First-principles data

1. Bi5PbGa4 [R3m, rhombohedral]: r2SCAN volume 33.5 Å³ per atom
2. AuLiF4 [P4/mcc, tetragonal]: r2SCAN energy of formation -1.80 eV per atom
3. rock-salt KBr [Fm-3m]: HSE06 with spin-orbit coupling valley splitting of the valence edge in HSE06 0.000 meV, excess of the least direct gap over the band gap with spin-orbit coupling in HSE06 0.00 eV
4. Nb2Sc3Li3C4 [R-3m, rhombohedral]: r2SCAN bulk modulus 58 GPa
5. GdNaCs2Cl6 double perovskite: r2SCAN energy of formation -2.46 eV per atom [experiment: formation enthalpy = -2380 kJ/mol (ideal cryolite (elpasolite), cubic, single crystal, 298 K, solution calorimetry with thermochemical cycle)]
6. half-Heusler BiNiY [F-43m, cubic]: PBE density 8.65 g/cm³, energy above competing phases -64 meV/atom, cohesive energy 4.52 eV/atom
7. PtOF2 [C2/m]: r2SCAN+D4 (remark: the magnetic order is undecided) net moment 0.00 μB per atom
8. ZnBe3ReN5 [P21]: r2SCAN+rVV10 density 6.12 g/cm³, energy above competing phases 58 meV/atom, cohesive energy 5.18 eV/atom
9. YCu [Pm-3m]: r2SCAN bulk modulus 75 GPa [experiment: bulk modulus = 70.5 GPa (single crystal, from single-crystal elastic constants)]
10. MnSiF6 [R-3, rhombohedral]: PBE+U density 3.09 g/cm³
11. Th3Al2C2 [I4/mmm]: r2SCAN volume 21.1 Å³ per atom
12. Mn2KF6 [C2, monoclinic]: r2SCAN (remark: the magnetic order is undecided) largest atomic moment 4.07 μB, magnetisation 0.79 T, lead of parallel spins over the best other order 1 meV per magnetic atom